crystal	space group	case	measured	functional	remark	result
La4OsRhFe2Si8	Cm	+1.5% biaxial strain in the (001) plane, other dimensions held	-	PET-OMat-S (machine-learned potential)	-	energy relative to the unstrained cell 6.889 meV/atom; mean in-plane stress, positive in tension 3.801 GPa
hexagonal close-packed Mg	-	-	-	DFT (LDA)	-	mean Fermi velocity 10.49 10⁵ m/s
CrMoPt$_{6}$	P$\bar{6}$m2	-	-	DFT-HSE06	-	density of states within about 0.2 eV of the Fermi level 0.667 states/eV per atom; spin polarisation near the Fermi level 13.77 %; largest spin moment on one atom 3.529 μB
ScAuHg	P4/mmm	same cell size and shape as ScAuAg	-	PET-OMAD-S (machine-learned potential)	-	bulk modulus 143 GPa
Co$_{3}$PtAl$_{2}$	Cm	-	-	EAM (force field)	doubtful: it relaxed to a cell whose proportions differ from the given one's by over 8%	shear modulus (Hill average) 48.05 GPa; Young's modulus (Hill average) 130.4 GPa; Poisson's ratio (Hill average) 0.357; longitudinal speed of sound in a polycrystal 4.922 km/s; transverse speed of sound in a polycrystal 2.322 km/s; elastic Debye temperature 329.0 K
ZrSe2O6	P-3m1	+1.5% biaxial strain in the (0001) plane	-	HSE06+D3	doubtful: it relaxed to a cell whose proportions differ from the given one's by over 8%	theoretical smallest direct gap 5.589 eV; hole mass (harmonic mean over directions) 1.805 m_e; energy relative to the unstrained cell 3.966 meV/atom; mean in-plane stress, positive in tension 2.559 GPa
ScAu$_{2}$Zn	Fm$\bar{3}$m	-	-	mBEEF	-	formation energy -0.72 eV per atom
Hf$_{5}$Fe$_{4}$Al	P4/mmm	-	-	DFT-HSE06	-	magnetic moment 0.14 μB per atom
CrGaB$_{2}$O$_{6}$	R$\bar{3}$	ε_[0001] = +1.5%, uniaxial	-	rSCAN	doubtful	hole mass (harmonic mean over directions) 3.314 m_e
hanawaltite (Hg$_{7}$O$_{3}$Cl$_{2}$)	-	+1% biaxial strain parallel to (001)	unstrained Hg7O3Cl2 (Pbcm): volume 22.02 Å³/atom (diffraction)	CHGNet 0.3.0 (machine-learned potential)	-	volume 25.6 Å³ per atom
BiO$_{2}$	C2/c	+3% (001) biaxial strain, out-of-plane dimension fixed	-	DFT (LDA)	-	hole mass (harmonic mean over directions) 3.214 m_e
Sr4In2Zn6Sn3Ge5	Fmm2	+0.75% biaxial strain in the (001) plane	-	r2SCAN+rVV10	-	density of states within about 0.4 eV of the Fermi level 0.181 states/eV per atom; energy relative to the unstrained cell 1.032 meV/atom; mean in-plane stress, positive in tension 0.914 GPa
ZnSiCl6	R-3	on the lattice of CdSiCl6	-	DFT-HSE06	-	mean distance to the nearest neighbour 2.274 Å; mean distance from the Zn site to its 6 nearest neighbours 2.553 Å
Ti5In	Cmmm	-0.75% uniaxial strain along [010]	-	AM05	-	theoretical band gap 0.00 eV
Zr$_{3}$AlO	Cmcm	-	-	SevenNet-l3i5 (machine-learned potential)	-	formation energy -1.26 eV per atom
4H-SnS2	P63mc	at 6 GPa	-	TASK	-	median energy of the optical transitions 6.655 eV